With r²SCAN, we obtain for ordered Ta0.5Nb0.5P (Pmmn) a calculated band gap of 0.0 eV.
With WC, we obtain for CdMnSe2 (R-3m) (+1.5% uniaxial strain along [0001]) a calculated band gap of 0.0 eV.
Calculations on GeSi2N4 (Pm) (-1.5% isotropic strain within the (010) plane) with HSE06@PBE yield a calculated band gap of 5.1 eV.
When GaP (F-43m) is measured, the band gap is 2.26 eV (300 K). With PBE+D3, we obtain for zinc-blende GaP (F-43m) a calculated band gap of 1.6 eV.